Formula & Symmetry & Case & Functional & Remark & Calculated bandgap energy [eV] & measured \\
\hline
Zn$_2$Ag & P6$_3$/mmc, hexagonal & - & HSE03 & - & 0.00 & - \\
alpha-tungsten diphosphide (010) surface & - & 9.4 Å film & r²SCAN & - & 0.00 & bulk WP2 (Cmc21): band gap = 0 eV (a metal, no gap) \\
NbRu5Al4 & P4/mmm & (110) surface, 8.6 Å film & HSEsol+SOC & - & 0.00 & - \\
Na2MoCl4F2 & C2/m & - & TM & - & 0.00 & - \\
CsPSSe$_2$ (110) surface & Immm, orthorhombic & 11.4 Å film & HSE06 & - & 2.59 & - \\
InBaP & P4/nmm, tetragonal & - & optB88-vdW & - & 0.00 & - \\
GaCdSbTe & R3m, rhombohedral & - & PBEsol & - & 0.00 & - \\
Zn$_2$AuTi (110) surface & F$\bar{4}$3m, cubic & 4.4 Å film & HSE06 & - & 0.00 & - \\
Al2Zr2TeSe & P4mm & - & HSE06 & - & 0.00 & - \\
SrAl2H2 & - & (11-20) film, about 14 Å thick & v2-sregTM & - & 0.00 & - \\
tetragonal bismuth oxybromide & P4/nmm, tetragonal & free-standing 2D crystal, 2 layers & LDA & - & 2.13 & bulk BiOBr (P4/nmm): band gap = 2.75 eV (indirect) \\
Sn$_7$TiO$_{16}$ & C2, monoclinic & - & GW (G0W0@r2SCAN) & - & 3.78 & - \\
Zn$_3$Mg$_2$Se$_4$Te & Cm, monoclinic & - & HSE06 & - & 1.53 & - \\
Au$_3$O$_2$ & R$\bar{3}$m, rhombohedral & - & HSE06 & - & 0.00 & - \\
Sn$_2$Cu & Pnma, orthorhombic & - & HSE06 & - & 0.00 & - \\
Al$_2$Co$_3$Mo (101) surface & P4/mmm, tetragonal & 10.5 Å film & HSE06 & - & 0.00 & - \\
Be2Y2SiO7 & P-421m & (100) surface, 10.9 Å film & HISS & - & 6.27 & - \\
Zr$_6$CN$_2$ & P$\bar{3}$1m, trigonal & - & r²SCAN & - & 0.00 & - \\
FeSrB (100) surface & P4/nmm, tetragonal & 9.2 Å film & HSE06 & - & 0.00 & - \\
In$_4$Ag & I4/m, tetragonal & - & WC & - & 0.00 & - \\
ZnIr$_5$Nb$_4$ (110) surface & P4/mmm, tetragonal & 8.1 Å film & PBEsol & - & 0.00 & - \\
IrLi$_2$I$_3$Br$_3$ & P1, triclinic & - & r2SCAN+D3(BJ) & doubtful: a missing or small moment may come from starting with too little spin, or none & 0.00 & - \\
CuKTe (11$\bar{2}$0) surface & P$\bar{6}$m2, hexagonal & 6.6 Å film & PBEsol & - & 1.71 & - \\
Sn$_3$GeS$_4$Se$_4$ & Pm, monoclinic & free-standing 2D crystal, 1 layer & HSEsol & - & 1.20 & - \\